With DFT (PBE), we obtain for tetragonal Nb8Mn2Cu5 (space group P4_2/mnm) a net magnetization of 0.00 Bohr magnetons per atom.
Calculations on tetragonal BaSrNbTiO6 (space group P4mm) ((001) biaxial strain, ε = +2.4%) with rSCAN yield a density of states within about 0.2 eV of the Fermi energy of 0.220 states/eV per atom.
Calculations on tetragonal Nb3MoCo12 (space group P4/mmm) ((001) biaxial strain, ε = -1%) with DFT (PBE) yield a density of states within about 0.4 eV of the Fermi energy of 1.006 states/eV per atom, a ΔE vs. the undeformed cell of 3.264 meV atom⁻¹ and an average of the two in-plane principal stresses (tension taken as positive) of -4.151 GPa.
Calculations on tetragonal Ba2SnTiO6 (space group P4mm) with DFT (PBE) yield a computed Eg of 2.15 eV.
Calculations on trigonal ordered Ga0.625Al0.375Se (space group P3m1) ((0001) biaxial strain, ε = -1%) with PBE+D3(BJ) yield a volume per atom of 24.1 Å^3/atom.
Calculations on tetragonal Zr2TiSiO8 (space group I-4m2) with rigid-ion Morse (force field) (remark: without LO-TO splitting) yield a maximum zone-center phonon frequency (no LO-TO splitting) of 1026 cm^-1.
With DFT (PBE), we obtain for LaY2LuO6 (space group P3m1) a volume per atom of 14.2 Å^3/atom.
Calculations on tetragonal Fe4Co3Mn (space group P4/mmm) with MACE-MPA-0 (machine-learned potential) yield a B0 of 172 GPa.
With DFT (PBE), we obtain for tetragonal Ca2CrO4 (space group I4/mmm) (under biaxial strain of +3% in the (001) plane, other dimensions fixed) a ⟨dNN⟩ of 2.041 Å, a shortest Ca–neighbor distance in the first coordination shell of 2.302 Å and a largest Ca–ligand distance in the first coordination shell of 2.302 Å.
When CoCr2O4 (Fd-3m) is measured, the volume is 10.34 Å³/atom (diffraction). With DFT (PBE), we obtain for cubic CoCr2O4 (space group F-43m) a volume per atom of 10.5 Å^3/atom.
Calculations on rhombohedral Bi2FeAlO6 (space group R-3) (under biaxial strain of +2% in the (0001) plane, other dimensions fixed) with SevenNet-l3i5 (machine-learned potential) yield a ΔE vs. the undeformed cell of 8.530 meV atom⁻¹ and an average of the two in-plane principal stresses (tension taken as positive) of 5.551 GPa.
Calculations on monoclinic ScCu3Ga2O6 (space group C2/m) with DFT (PBE) (remark: doubtful) yield a directionally averaged hole effective mass (harmonic mean) of 4.610 m0.